## BaF$_{6}$GaLi in P$\bar{3}$1c, +1% uniaxial strain along [0001]
PBE results
lattice constant a: 5.309 angstrom
lattice parameter c: 11.29 angstrom
crystal density: 3.952 g/cm³
average nearest-neighbor distance: 2.027 angstrom
shortest Ga–X distance (X in the first shell): 1.933 angstrom
d$_{max}$ from Ga to its first coordination shell: 1.933 angstrom

## MnP-type iron monophosphide in Pnma
PBE results
lattice constant a: 5.160 angstrom
lattice constant b: 3.049 angstrom
lattice parameter c: 5.772 angstrom
crystal density: 6.350 g/cm³
average nearest-neighbor distance: 2.228 angstrom
experimental value: a = 5.79 Å (oP8, on the paper's own axes), density 6.07 g/cm³ (MnP type, 298 K)

## MgSO in R3m, -0.8% biaxial strain in the (0001) plane
PBEsol results
lattice constant a: 3.527 angstrom
lattice parameter c: 11.92 angstrom
crystal density: 2.806 g/cm³
average nearest-neighbor distance: 1.878 angstrom
shortest O–X distance (X in the first shell): 1.719 angstrom
d$_{max}$ from O to its first coordination shell: 1.719 angstrom

## chalcopyrite MgSiN2 in I-42d, -2.4% biaxial strain in the (001) plane
r2SCAN results
lattice constant a: 4.477 angstrom
lattice parameter c: 8.294 angstrom
crystal density: 3.212 g/cm³
average nearest-neighbor distance: 1.825 angstrom
shortest Si–X distance (X in the first shell): 1.746 angstrom
d$_{max}$ from Si to its first coordination shell: 1.746 angstrom
experimental value: unstrained MgSiN2 (Pna21): density 3.12 g/cm³ (X-ray density, X-ray powder diffraction)

## chalcopyrite AgAlSe2 in I-42d
PBE results
lattice constant a: 6.029 angstrom
lattice parameter c: 11.12 angstrom
crystal density: 4.810 g/cm³
average nearest-neighbor distance: 2.488 angstrom
experimental value: a = 5.968 Å, density 5.07 g/cm³ (chalcopyrite, X-ray)

## SrTiO$_{3}$ (strontium titanate) in P6$_{3}$/mmc, +3.6% biaxial strain in the (0001) plane
PBEsol results
lattice constant a: 5.749 angstrom
lattice parameter c: 13.41 angstrom
crystal density: 4.761 g/cm³
average nearest-neighbor distance: 2.096 angstrom
shortest Ti–X distance (X in the first shell): 1.921 angstrom
d$_{max}$ from Ti to its first coordination shell: 2.019 angstrom
experimental value: unstrained SrTiO3 (Pm-3m): density 5.13 g/cm³ (specific gravity)

## Hf$_{2}$N$_{6}$Ti$_{3}$Zr in Cm
PBEsol results
lattice constant a: 13.51 angstrom
lattice constant b: 3.104 angstrom
lattice parameter c: 6.194 angstrom
crystal density: 8.879 g/cm³
average nearest-neighbor distance: 2.124 angstrom
∠(a, c) of the conventional cell: 103.2 °

## MgCuZn4O6 in P3m1, #156, at 4 GPa
PBE results
lattice constant a: 3.249 angstrom
lattice parameter c: 15.63 angstrom
crystal density: 5.175 g/cm³
average nearest-neighbor distance: 1.971 angstrom
shortest Mg–X distance (X in the first shell): 1.958 angstrom
d$_{max}$ from Mg to its first coordination shell: 1.981 angstrom

## CdCl2-type NiCl2 in R-3m, -1% biaxial strain in the (0001) plane
PBE+D3(BJ) results
lattice constant a: 3.414 angstrom
lattice parameter c: 17.19 angstrom
crystal density: 3.720 g/cm³
average nearest-neighbor distance: 2.375 angstrom
shortest Cl–X distance (X in the first shell): 2.375 angstrom
d$_{max}$ from Cl to its first coordination shell: 2.375 angstrom
experimental value: unstrained NiCl2 (R-3m): a = 3.47 Å, density 3.54 g/cm³

## Cu$_{2}$O$_{4}$SnZn in P$\bar{3}$m1, -1% biaxial strain in the (0001) plane
PBEsol results
lattice constant a: 3.200 angstrom
lattice parameter c: 11.56 angstrom
crystal density: 6.074 g/cm³
average nearest-neighbor distance: 1.894 angstrom
shortest Zn–X distance (X in the first shell): 2.097 angstrom
d$_{max}$ from Zn to its first coordination shell: 2.097 angstrom

## ordered GaSe$_{0.5}$S$_{0.5}$ in P$\bar{6}$m2
PBE+D3(BJ) results
lattice constant a: 3.682 angstrom
lattice parameter c: 15.61 angstrom
crystal density: 4.538 g/cm³
average nearest-neighbor distance: 2.407 angstrom

## Co4SiGe3 in R3
PBEsol results
lattice constant a: 6.414 angstrom
lattice parameter c: 7.793 angstrom
crystal density: 8.643 g/cm³
average nearest-neighbor distance: 2.330 angstrom

## Na2Fe2Nb4O13 in C2/m
PBE+U results
lattice constant a: 16.07 angstrom
lattice constant b: 3.889 angstrom
lattice parameter c: 9.700 angstrom
∠(a, c) of the conventional cell: 99.40 °

## Bi$_{2}$Ge$_{3}$Te$_{6}$ in R3m, -1.6% biaxial strain in the (0001) plane
rev-vdW-DF2 results
lattice constant a: 4.209 angstrom
lattice parameter c: 65.08 angstrom
crystal density: 6.991 g/cm³
average nearest-neighbor distance: 2.950 angstrom
shortest Te–X distance (X in the first shell): 2.820 angstrom
d$_{max}$ from Te to its first coordination shell: 3.260 angstrom
experimental value: unstrained Bi2Ge3Te6 (R3m): density 7.15 g/cm³ (directly measured density); unstrained Bi2Ge3Te6 (R3m): a = 4.21, c = 61 Å (diffraction)

## Ni3TeP3Cl3 in R3, +0.8% uniaxial strain along [0001]
PBE+D3(BJ) results
lattice constant a: 5.808 angstrom
lattice parameter c: 20.25 angstrom
crystal density: 4.236 g/cm³
average nearest-neighbor distance: 2.256 angstrom
shortest Ni–X distance (X in the first shell): 2.122 angstrom
d$_{max}$ from Ni to its first coordination shell: 2.411 angstrom

## Sr3Mn8B6 in Fmmm
PBE results
lattice constant a: 5.407 angstrom
lattice constant b: 9.779 angstrom
lattice parameter c: 16.99 angstrom

## AlAs$_{2}$Ga$_{2}$P in Imm2
PBE results
lattice constant a: 4.005 angstrom
lattice constant b: 12.01 angstrom
lattice parameter c: 5.658 angstrom
crystal density: 4.236 g/cm³
average nearest-neighbor distance: 2.423 angstrom
shortest P–X distance (X in the first shell): 2.394 angstrom

## MoN (molybdenum mononitride) in P6$_{3}$/mmc, -1% biaxial strain in the (0001) plane
LDA results
lattice constant a: 2.790 angstrom
lattice parameter c: 11.29 angstrom
crystal density: 9.596 g/cm³
average nearest-neighbor distance: 2.127 angstrom
shortest Mo–X distance (X in the first shell): 2.111 angstrom
d$_{max}$ from Mo to its first coordination shell: 2.172 angstrom
experimental value: unstrained MoN (hexagonal): density 9.18 g/cm³ (theoretical density)

## Ba3SrTa2O9 in P-3m1
PBEsol results
lattice constant a: 5.943 angstrom
lattice parameter c: 7.575 angstrom
crystal density: 7.207 g/cm³
average nearest-neighbor distance: 2.180 angstrom
experimental value: a = 5.95, c = 7.47 Å (powder)

## body-centered tetragonal zinc oxide, +0.5% biaxial strain in the (001) plane
PBE results
lattice constant a: 5.651 angstrom
lattice parameter c: 3.271 angstrom
crystal density: 5.175 g/cm³
average nearest-neighbor distance: 1.974 angstrom
shortest Zn–X distance (X in the first shell): 1.974 angstrom
d$_{max}$ from Zn to its first coordination shell: 2.044 angstrom
experimental value: unstrained ZnO (P63mc): density 5.66 g/cm³ (300 K)

## Ge$_{2}$Lu$_{2}$O$_{5}$ in P$\bar{3}$m1, at 4 GPa
PBE results
lattice constant a: 3.373 angstrom
lattice parameter c: 12.52 angstrom
crystal density: 7.745 g/cm³
average nearest-neighbor distance: 2.252 angstrom
shortest Ge–X distance (X in the first shell): 2.374 angstrom
d$_{max}$ from Ge to its first coordination shell: 2.399 angstrom

## ordered Sn$_{0.125}$Si$_{0.375}$Ge$_{0.5}$ in Pmm2, -1% biaxial strain in the (001) plane
PBE results
lattice constant a: 4.023 angstrom
lattice constant b: 8.064 angstrom
lattice parameter c: 5.790 angstrom
crystal density: 4.362 g/cm³
average nearest-neighbor distance: 2.446 angstrom
shortest Sn–X distance (X in the first shell): 2.604 angstrom

## ordered Sc$_{0.25}$Ga$_{0.25}$Al$_{0.5}$N in Pm, -1.6% biaxial strain in the (001) plane
PBE results
lattice constant a: 5.117 angstrom
lattice constant b: 3.192 angstrom
lattice parameter c: 5.708 angstrom
crystal density: 4.002 g/cm³
average nearest-neighbor distance: 1.919 angstrom
shortest Sc–X distance (X in the first shell): 2.019 angstrom

## PbTeO$_{3}$ (lead tellurite) in P2$_{1}$/m, -2% uniaxial strain along [010]
r2SCAN results
lattice constant a: 4.455 angstrom
lattice constant b: 5.537 angstrom
lattice parameter c: 7.135 angstrom
crystal density: 7.239 g/cm³
average nearest-neighbor distance: 1.999 angstrom
shortest Pb–X distance (X in the first shell): 2.483 angstrom
experimental value: unstrained PbTeO3 (cubic): density 7.51 g/cm³ (X-ray density)

## Zn2Hg2S2TeSe in Pm, -1% biaxial strain in the (001) plane
PBE results
lattice constant a: 6.838 angstrom
lattice constant b: 4.181 angstrom
lattice parameter c: 7.390 angstrom
crystal density: 6.308 g/cm³
average nearest-neighbor distance: 2.461 angstrom
shortest S–X distance (X in the first shell): 2.337 angstrom

## CGeSiSn in Pmm2
PBE results
lattice constant a: 3.268 angstrom
lattice constant b: 4.003 angstrom
lattice parameter c: 5.642 angstrom
crystal density: 5.207 g/cm³
average nearest-neighbor distance: 2.133 angstrom
shortest Ge–X distance (X in the first shell): 2.419 angstrom

## ordered Mg$_{0.25}$Cd$_{0.5}$Zn$_{0.25}$O in Pm, +1.2% biaxial strain in the (001) plane
PBEsol results
lattice constant a: 5.334 angstrom
lattice constant b: 3.446 angstrom
lattice parameter c: 6.041 angstrom
crystal density: 5.661 g/cm³
average nearest-neighbor distance: 2.024 angstrom
shortest O–X distance (X in the first shell): 1.958 angstrom

## B1 lead selenide
rev-vdW-DF2 results
lattice constant a: 6.169 angstrom
crystal density: 8.095 g/cm³
average nearest-neighbor distance: 3.085 angstrom
experimental value: a = 6.12 Å (cubic, 298 K), density 8.1 g/cm³ (clausthalite, cubic, single crystal)

## Ge$_{2}$S$_{5}$Sb$_{2}$ in Cm, -0.8% uniaxial strain along [001]
r2SCAN results
lattice constant a: 12.21 angstrom
lattice constant b: 5.478 angstrom
lattice parameter c: 8.552 angstrom
crystal density: 4.240 g/cm³
average nearest-neighbor distance: 2.486 angstrom
shortest Ge–X distance (X in the first shell): 2.384 angstrom

## C$_{8}$MoSi$_{7}$ in R3m
r2SCAN results
lattice constant a: 3.087 angstrom
lattice parameter c: 61.93 angstrom
crystal density: 3.787 g/cm³
average nearest-neighbor distance: 1.894 angstrom
shortest Mo–X distance (X in the first shell): 2.009 angstrom
d$_{max}$ from Mo to its first coordination shell: 2.113 angstrom

## CGeSi$_{2}$ in P3m1, +0.8% uniaxial strain along [11-20]
PBEsol results
lattice constant a: 3.428 angstrom
lattice parameter c: 11.76 angstrom
crystal density: 3.880 g/cm³
average nearest-neighbor distance: 2.054 angstrom
shortest Si–X distance (X in the first shell): 1.895 angstrom
d$_{max}$ from Si to its first coordination shell: 2.341 angstrom

## SrSnPb2 in P4/mmm, at 0.5 GPa
r2SCAN results
lattice constant a: 4.939 angstrom
lattice parameter c: 4.940 angstrom
crystal density: 8.555 g/cm³
average nearest-neighbor distance: 3.492 angstrom
shortest Pb–X distance (X in the first shell): 3.492 angstrom
d$_{max}$ from Pb to its first coordination shell: 3.493 angstrom